Calculations on InGaP$_2$ (#156) ((0001)-plane biaxial strain: +4.5%) with DFT (PBE) yield a unit cell dimension a of 4.224 Å, a c-axis lattice parameter of 13.12 Å, a density ρ of 4.039 g/cc, an average distance from each atom to its closest neighbor of 2.487 Å, a minimum distance from In to its nearest neighbors of 2.579 Å and a longest In–X distance (X = first-shell neighbor) of 2.591 Å.
With r2SCAN meta-GGA, we obtain for LaSb$_2$As$_3$ (#187) ((10$\bar{1}$0)-plane biaxial strain: +0.75%) a strain energy E$_s$ of 0.948 meV per atom and an average in-plane stress (σ$_{xx}$ + σ$_{yy}$)/2 (tensile > 0) of 0.839 GPa.
Calculations on NiTlFeO4 (Pnma) with PBE+U yield a net spin moment of 0.00 μB/atom.
As measured, unstrained ZnSnP2 (I-42d) has a band gap of 1.66 eV (298 K, direct). Calculations on chalcopyrite ZnSnP2 (I-42d) (+3% uniaxial strain along [001], other dimensions held) with PBE0@PBE yield a calculated lowest direct band-gap energy E$_{dir}$ of 2.055 eV.
With DFT (PBEsol), we obtain for Hf$_2$CuAl$_3$ (#8) a cell volume per atom of 16.6 Å^3/atom.
Calculations on HfSSe (#12) (pressurized to 1.5 GPa) with GW (G0W0@PBE) (remark: doubtful: the step to a band edge, which was taken from another method's bands, may not hold here) yield a calculated lowest direct band-gap energy E$_{dir}$ of 0.837 eV.
With vdW-DF2, we obtain for PtCoNi2Si4 (Pm) a ΔE$_f$ of -0.28 eV per atom.
Experiment gives unstrained Te (hexagonal (trigonal) tellurium, P3121) a highest zone-centre phonon of 141.1 cm⁻¹ (Raman). With PBE+D3(BJ), we obtain for trigonal Te (#152) (sheared by +2.25% between the [1$\bar{1}$00] and [11$\bar{2}$0] axes) (remark: without LO-TO splitting) an ω$_{max}$(Γ) of 128 cm⁻¹.
With PBE+D3(BJ), we obtain for VWMo2S8 (P3m1) a density ρ of 5.529 g/cc, an average distance from each atom to its closest neighbor of 2.386 Å, a unit cell dimension a of 3.148 Å, a c-axis lattice parameter of 23.91 Å and an avg. NN distance at the V site (6 neighbors) of 2.344 Å.
Experimentally, unstrained AgO4I (I41/a) has a band gap of 1.69 eV (direct). With PBE+D3(BJ), we obtain for AgO$_4$I (#121) ((001)-plane biaxial strain: -1%) (remark: doubtful: the gap is so narrow that the bands may be crossed or inverted) a calculated energy gap of 0.10 eV.
Calculations on CrPtS4 (P2/m) (+3% biaxial strain in the (100) plane, other dimensions held) with vdW-DF-cx yield a net spin moment of 0.42 μB/atom.
Calculations on GeSi2O6 (C2) (+1% biaxial strain in the (100) plane) with SevenNet-0+D3(BJ) (machine-learned potential) yield a strain energy E$_s$ of 0.701 meV per atom and an average in-plane stress (σ$_{xx}$ + σ$_{yy}$)/2 (tensile > 0) of 0.857 GPa.
With r2SCAN meta-GGA, we obtain for a two-dimensional crystal of LuNbS6 (+3% uniaxial strain in its plane, at right angles to a shortest lattice vector, other dimensions held) an E$_{vac}$ − E$_F$ of 6.11 eV.
With DFT (PBEsol), we obtain for TaVO$_5$ (#11) ((010)-plane biaxial strain: -1.5%) (remark: doubtful) an electron band mass of 4.52 m_0.
Calculations on Fe$_3$Pt$_4$Ni$_5$ (#47) (+2.4% uniaxial deformation along [001]) with r2SCAN meta-GGA yield a near-Fermi-level density of states (DOS, window half-width ≈ 0.4 eV) of 0.628 states/eV per atom, a spin polarization around the Fermi energy of -52.60 % and a highest spin moment of any atom of 3.355 μ_B.
Calculations on W$_4$GeSi$_7$ (#6) (sheared by +5.4% between the [100] and [010] axes) with DFT (PBE) yield an average distance from each atom to its closest neighbor of 2.590 Å, a minimum distance from W to its nearest neighbors of 2.585 Å and a longest W–X distance (X = first-shell neighbor) of 2.710 Å.
Calculations on Zn$_4$SeS$_3$ (#215) with DFT (PBEsol) (remark: without LO-TO splitting) yield an ω$_{max}$(Γ) of 310 cm⁻¹.
Calculations on antiperovskite Mn$_3$GaC (spin polarization neglected) with r2SCAN meta-GGA (remark: doubtful: it includes the strain energy of another functional's geometry) yield a total energy relative to the ferromagnetically initialized calculation of 447.6 meV per Mn atom.
With DFT (PBE), we obtain for Cr$_4$Ni$_2$B (#227) a cell volume per atom of 10.8 Å^3/atom.
Calculations on CrFeCo$_3$Cu$_3$ (#115) with DFT (PBEsol) yield a net spin moment of 0.81 μB/atom.
Calculations on FePtPdNi (Pmmm) (at 8 GPa) with WC yield a calculated energy gap of 0.00 eV.
Calculations on HfTaC$_2$ (#166) with rSCAN (remark: doubtful: it includes the strain energy of another functional's geometry) yield a ΔE$_f$ of -1.01 eV per atom.
Calculations on Co$_2$NiCu (#25) ((001)-plane biaxial strain: -3.6%) with MACE-MPA-0 (machine-learned potential) yield a strain energy E$_s$ of 31.97 meV per atom and an average in-plane stress (σ$_{xx}$ + σ$_{yy}$)/2 (tensile > 0) of -13.76 GPa.
Calculations on Si$_2$CN$_4$ (#41) ((001)-plane biaxial strain: -1%) with PET-OMAD-S (machine-learned potential) yield a strain energy E$_s$ of 2.966 meV per atom and an average in-plane stress (σ$_{xx}$ + σ$_{yy}$)/2 (tensile > 0) of -3.410 GPa.
With DFT-LDA, we obtain for LiPbAlP$_2$ (#47) a density ρ of 4.457 g/cc, an average distance from each atom to its closest neighbor of 2.521 Å, a unit cell dimension a of 3.629 Å, a lattice parameter b of 4.725 Å, a c-axis lattice parameter of 6.585 Å and an avg. NN distance at the P site (4 neighbors) of 2.451 Å.
With HSE06@PBE, we obtain for KMgAs (P4/nmm) a calculated lowest direct band-gap energy E$_{dir}$ of 1.809 eV.
With SevenNet-0 (machine-learned potential), we obtain for rutile GeO2 (P42/mnm) (-2% biaxial strain in the (001) plane) a strain energy E$_s$ of 7.462 meV per atom and an average in-plane stress (σ$_{xx}$ + σ$_{yy}$)/2 (tensile > 0) of -6.343 GPa.
Measurements on GaN (F-43m) find a Knoop hardness of 1830 kgf/mm² (zincblende). Measurements on GaN (P63mc) find a Poisson's ratio of 0.183 (298 K), a longitudinal speed of sound of 7.799 km/s (single crystal, average of measured single-crystal elastic constants) and a transverse speed of sound of 4.444 km/s (single crystal, average of measured single-crystal elastic constants). Measurements on GaN (wurtzite, P63mc) find a Debye temperature of 600 K. With DFT (PBE), we obtain for cubic GaN a Voigt-Reuss-Hill Poisson ratio ν$_{VRH}$ of 0.253, a hardness (Vickers, empirical estimate) of 15.28 GPa, an isotropic aggregate V$_P$ of 7.205 km s⁻¹, a transverse wave speed c$_T$ in a polycrystalline solid of 4.143 km s⁻¹ and a Debye temperature from elastic constants of 601.8 K.
Calculations on BaSr$_3$F$_8$ (#166) ((0001)-plane biaxial strain: -1%) with DFT (PBEsol) yield a cell volume per atom of 16.7 Å^3/atom.
With PET-OMAD-S (machine-learned potential), we obtain for W$_2$SiC (#123) a bulk modulus of 261 GPa.
With DFT (PBEsol), we obtain for YSc$_2$N$_3$ (#71) (+0.5% uniaxial deformation along [100]) a longest Sc–X distance (X = first-shell neighbor) of 2.314 Å and a mean strain normal to the load axis of -0.098 %.
Calculations on MoW$_2$S$_9$ (#65) (pressurized to 4 GPa) with DFT (PBE) yield a cell volume per atom of 26.8 Å^3/atom.